Simulation summary

At the DFT-r2SCAN level, Sc$_3$Cu$_2$In (space group P4/mmm) shows a volume per atom of 19 Å3/atom.

At the DFT-r2SCAN level, ZnGeN$_2$ (zinc germanium nitride) (space group P2$_1$/c) shows a volume per atom of 12 Å3/atom. Experiment gives ZnGeN2 (Pna21) a volume of 11.40 Å³/atom (diffraction).

According to DFT-r2SCAN, Sc6Bi2SbSe3 (space group C2/m) has a volume per atom of 23 Å3/atom.

At the DFT-r2SCAN level, TaGa$_3$ (space group I4/mmm) shows a volume per atom of 16 Å3/atom. Experiment gives it a volume of 16.05 Å³/atom (diffraction).

According to DFT-r2SCAN, Ti$_3$CoTe (space group P2$_1$/m) has a volume per atom of 17 Å3/atom.

According to DFT-r2SCAN, BaRu$_2$Al$_9$ (space group P6/mmm) has a volume per atom of 19 Å3/atom.

According to DFT-r2SCAN, CaY$_3$Co (space group C2/m) has a volume per atom of 30 Å3/atom.

According to DFT-r2SCAN, BaPd$_2$GaSn (space group P4/nmm) has a volume per atom of 23 Å3/atom.

At the DFT-r2SCAN level, Sr8Cr3N8 (space group C2/m) shows a volume per atom of 19 Å3/atom.

According to DFT-r2SCAN, YNi$_6$Si$_4$ (space group P-6m2) has a volume per atom of 12 Å3/atom.

At the DFT-r2SCAN level, LaCrN2 (space group Cmce) shows a volume per atom of 14 Å3/atom.

According to r²SCAN+rVV10, C16H16N6 (space group P21/c) has a volume per atom of 9 Å3/atom.

At the r²SCAN+rVV10 level, Y$_7$OsBr$_{12}$ (space group R-3) shows a volume per atom of 31 Å3/atom.

At the DFT-r2SCAN level, SrPdCuGa2 (space group I-4m2) shows a volume per atom of 20 Å3/atom.

According to DFT-r2SCAN, La$_2$PdPt$_6$B (space group R-3m) has a volume per atom of 19 Å3/atom.

At the DFT-r2SCAN level, BiWSbO$_6$ (space group C2) shows a volume per atom of 14 Å3/atom.

At the r²SCAN+rVV10 level, K2TiI4Cl2 (space group C2/m) shows a volume per atom of 34 Å3/atom.

According to DFT-r2SCAN, Zr$_3$Pt$_4$Sb$_4$ (space group I-42m) has a volume per atom of 23 Å3/atom.

According to r²SCAN+rVV10, Rb$_2$NaCaBr$_5$ (space group Cmc2$_1$) has a volume per atom of 33 Å3/atom.

According to DFT-r2SCAN, NbAl10 (space group Fd-3m) has a volume per atom of 18 Å3/atom.

According to DFT-r2SCAN, La$_2$NiPd$_3$Ga$_4$ (space group P-4m2) has a volume per atom of 19 Å3/atom.

At the DFT-r2SCAN level, SrNb7O9 (space group P4/mmm) shows a volume per atom of 13 Å3/atom.

According to DFT-r2SCAN, Sr$_2$Au$_4$ZnIn$_3$ (space group P-4m2) has a volume per atom of 24 Å3/atom.

At the DFT-r2SCAN level, Zr$_{10}$Sn$_3$Bi$_3$ (space group P-62m) shows a volume per atom of 23 Å3/atom.